Simulation summary

Q: What does r²SCAN give for trigonal Ti₃Ta₃C₄Si₂ in P3m1, no. 156?
A: The density of states within about 0.4 eV of the Fermi level is 0.343 states/eV per atom.

Task: estimate the SevenNet-l3i5 (machine-learned potential) result for triclinic AlGa₃TeSeS₂ in P1, no. 1.
Answer: shear modulus (Hill average) 12.15 GPa, Young's modulus (Hill average) 31.93 GPa, highest zone-centre vibration of the computed cell 379.2 cm⁻¹, energy of mixing from Al4TeSeS2 and Ga4TeSeS2 in the Pm structure -12.06 meV/atom, Poisson's ratio (Hill average) 0.314 and longitudinal speed of sound in a polycrystal 3.384 km/s

Q: What does vdW-DF2 give for the trigonal InGaAlN₃ (112̄0) surface in P3m1, no. 156 (film 9.8 angstroms in thickness)?
A: The ionization energy is 5.58 eV.

Q: What does PBE+D2 give for a 2D form of 3R-molybdenum(IV) sulfide in R3m, no. 160 (2 layers thick) (remark: doubtful)?
A: The ionization energy is 5.35 eV.
In experiments on MoS2 (2H monolayer, P63/mmc), the ionisation energy is 6.02 eV (monolayer, UPS).

Task: estimate the HSE06 result for the point defect I_Te (3-fold site) in a sheet of GeSb₂Se₂Te₂ (1 in every 8 substituted) (remark: doubtful).
Answer: net spin moment of the cell 0.000 μB and largest spin moment on one atom 0.000 μB

Task: estimate the LDA result for a 2D form of monoclinic YVS₆ in Pm, no. 6 (1 ML).
Answer: density of states within about 0.2 eV of the Fermi level 0.291 states/eV per atom

Q: What does PBE give for Bi substituting for Ca in CaZn2Sb2 in P-3m1 (1 in 6)?
A: The density of states within about 0.4 eV of the Fermi level is 0.156 states/eV per atom.

Task: estimate the SCAN result for the orthorhombic ZrGe₂SiO₈ (0 1 0) surface in Cmmm, no. 65 (film 9.6 angstroms in thickness).
Answer: ionization energy 7.18 eV